Formula & Symmetry & System & observed & Functional & Remark & Result \\
\hline
BiTaO4 & P-1, #2 & Re incorporated on the Ta sublattice (site 1 of 2), 1 out of 4 & undoped BiTaO4 (P-1): band gap = 2.77 eV (powder, UV-visible diffuse reflectance) & HSE12 & doubtful: the cell isn't fully relaxed & calculated widest DOS gap near the Fermi level EF 1.735 eV; calculated energy of the lowest unoccupied state relative to the highest occupied state 1.735 eV; net μ_spin per cell 2 μ_B; largest on-site spin moment 1.023 μ_B \\
Ba2Zn3In2 & C2/m, #12 & neutral vacancy on the Ba sublattice, 28-atom host supercell & - & GGA-PBEsol & - & density of states within about 0.4 eV of the Fermi energy 0.698 states/eV per atom \\
LaNbO4 & P2_1, #4 & neutral vacancy on the La sublattice, 24-atom host supercell & - & GGA-PBEsol & - & net μ_spin per cell 3 μ_B; largest on-site spin moment 0.575 μ_B \\
Mg2Pb2SnS5(11-20) slab & R3m, #160 & 5.9-Å-thick slab & - & r²SCAN & - & E_surf 0.55 J/m² \\
Sc2CuAgO4 & C2/m & - & - & LDA & doubtful: it includes the strain energy of another functional's geometry & formation enthalpy -2.69 eV atom⁻¹ \\
LiLuTe2 & R-3m, #166 & - & - & r²SCAN & - & cell volume per atom 27.9 Å3/atom \\
TaWS2Se2 & R3m & Te substituting for Se (next to 3 W), 1 in 8 & - & TM & doubtful: it includes the strain energy of another functional's geometry & substitution energy E_sub 0.77 eV \\
PtNi2Al3 & Pmmm, #47 & In incorporated on the Al sublattice (next to 6 Al, 6 Ni and 2 Pt), 1 out of 12 & - & GGA-PBEsol & - & substitution energy E_sub 1.38 eV \\